Simulation summary

rhombohedral Pd-In compound Pd₄In₃ in R-3, No. 148, silver substitutional on indium, 1 in 12 by BEEF-vdW → density of states within about 0.4 eV of the Fermi level 0.392 states/eV per atom
monoclinic Rb₂ZrCl₄Br₂ in C2/m, No. 12, (010)-oriented surface, 14.5 Å film by HSEsol → calculated smallest direct gap 4.473 eV [expt.: bulk Rb2ZrCl4Br2 (alloy, Fm-3m): optical gap 3.78 eV (optical band gap)]
orthorhombic ordered TiW₀.₅Mo₀.₅S₄ in Pmm2, No. 25, neutral sulfur vacancy (next to 2 Mo and 1 Ti), 24-atom cell, from the pure elements by r2SCAN+D3(BJ) → defect formation energy 2.45 eV
monoclinic Cd₂Zn₄SSe₅ in Cm, No. 8, mercury substitutional on zinc (site 4 of 4), 1 in 12 by DFT (r2SCAN) → substitution energy 1.31 eV
rhombohedral CaZnPH in R-3m, No. 166, (11-20)-oriented surface, 8.0 Å film by PET-OMAD-S (machine-learned potential) → surface energy 0.81 J/m²
trigonal Ag-Cu-In compound Ag₄CuIn in P3m1, No. 156 by AM05 → density of states within about 0.2 eV of the Fermi level 0.242 states/eV per atom
monoclinic Co-Ni compound Co₃Ni₅ in P2/m, No. 10, neutral cobalt-on-nickel antisite (site 1 of 3), 32-atom cell by DFT-PBEsol → density of states within about 0.4 eV of the Fermi level 1.162 states/eV per atom, spin polarisation near the Fermi level -65.17 %, net spin moment of the cell 33.85 μB, largest spin moment on one atom 1.716 μB
tetragonal ScCoFeGe₂ (scandium cobalt iron germanide) in I-4m2, No. 119, nickel substitutional on iron, 1 in 5 by DFT (r2SCAN) → density of states within about 0.4 eV of the Fermi level 0.604 states/eV per atom
triclinic Ca-Pd-Sn compound Ca₃Pd₂Sn₃ in P-1, No. 2, neutral tin vacancy (3-fold site), 32-atom cell by hybrid DFT (HSE06) → density of states within about 0.4 eV of the Fermi level 0.335 states/eV per atom
Pb3O4 in P42/mbc, Ir substituting for Pb (6-fold site), 1 in 12 by DFT (r2SCAN) → lattice constant a 8.830 Å, lattice constant c 6.566 Å, mean distance from the doped site to its 6 nearest neighbours 2.005 Å, change in volume per atom -2.583 %
Ga5N3As2 in C2 by hybrid DFT (HSE06) → mean electron mass 0.11 electron masses
tetragonal Ag₂CuSnSe₄ (silver copper tin selenide) in I-4, No. 82, neutral native silver interstitial, 32-atom cell by hybrid DFT (HSE06) → density of states within about 0.4 eV of the Fermi level 0.415 states/eV per atom
orthorhombic magnesium germanium nitride, silver substitutional on magnesium, 1 in 8 by DFT (r2SCAN) → calculated widest gap near the Fermi level 2.111 eV, calculated gap between filled and empty levels 0.114 eV [expt.: MgGeN2 (Pna21): band gap 4.28 eV (film, optical transmittance)]
tetragonal CsAgCl₂ by DFT (LDA) → calculated band gap 2.44 eV [expt.: CsAgCl2 (Cmcm): optical gap 4.38 eV (powder, indirect, microcrystals grown with NaCl additive (Na/Ag = 0.5), Tauc plot)]
triclinic CoNi₂B (cobalt nickel boride) in P1, No. 1 by PET-OMat-S (machine-learned potential) → shear modulus (Hill average) 72.55 GPa, Young's modulus (Hill average) 197.4 GPa, highest zone-centre vibration of the computed cell 519.0 cm⁻¹, Poisson's ratio (Hill average) 0.361, longitudinal speed of sound in a polycrystal 6.297 km/s, transverse speed of sound in a polycrystal 2.939 km/s
triclinic MoOI₄ in P1, No. 1 by mTASK → density of states within about 0.4 eV of the Fermi level 0.398 states/eV per atom
Ta3Nb2Te4 in Cm by hybrid DFT (HSE06) → calculated band gap 0.00 eV
monoclinic Cu₂CdGeS₃Se in Cm, No. 8, sodium substitutional on cadmium, 1 in 4 by DFT (LDA) (remark: doubtful: it includes the strain energy of another functional's geometry) → substitution energy -0.50 eV
monoclinic Sr-Ga-Bi compound Sr₄GaBi in C2/c, No. 15, (001)-oriented surface, 12.3 Å film by HSE12 → ionization potential 2.65 eV
tetragonal ordered Cs₀.₇₅Rb₀.₂₅Br in I4/mmm, No. 139, sodium substitutional on rubidium, 1 in 5 by optB88-vdW (remark: doubtful: it includes the strain energy of another functional's geometry) → substitution energy 1.02 eV
orthorhombic Ni-Ga-Al compound Ni₆GaAl₅ in Cmmm, No. 65, neutral aluminum vacancy (site 2 of 3), 36-atom cell by DFT (r2SCAN) → density of states within about 0.4 eV of the Fermi level 0.492 states/eV per atom
damiaoite (PtIn₂), sodium substitutional on platinum, 1 in 8 by DFT (LDA) → density of states within about 0.4 eV of the Fermi level 0.414 states/eV per atom
monoclinic lithium triniobate in P2₁/c, No. 14 by AM05 (remark: doubtful: it includes the strain energy of another functional's geometry) → energy of formation -2.59 eV per atom
Cd2HgS2Te in I-4m2, (100) surface, 8.6 Å film by DFT-PBEsol → surface energy 0.27 J/m²